{"formula": "orthorhombic TaAl₂", "sg": "Pnma, No. 62", "case": "Zr-on-Ta substitution, 1 in every 8 substituted", "xc": "optB86b-vdW", "DOS within ~0.4 eV of EF [states/eV per atom]": 0.389}
{"formula": "Ga8P3As4Sb", "sg": "Pm", "case": "neutral P-on-As antisite (site 3 of 4), 32-atom cell", "xc": "r²SCAN+SOC", "calculated widest gap in the density of states around EF [eV]": 0.675, "calculated energy gap between occupied and unoccupied states [eV]": 0.675}
{"formula": "monoclinic WMoS₂Se₂", "sg": "P2/m, No. 10", "xc": "r²SCAN+D3(BJ)-ATM+SOC", "calculated Eg^dir [eV]": 1.431, "observed": "WMoS2Se2 (alloy, P63/mmc): optical gap 1.74 eV (nanostructure, UV-Vis absorbance)"}
{"formula": "SrTiN2", "sg": "P4/nmm", "case": "(100) surface, 9.6 Å film", "xc": "vdW-DF3-opt2", "ionisation energy [eV]": 3.71}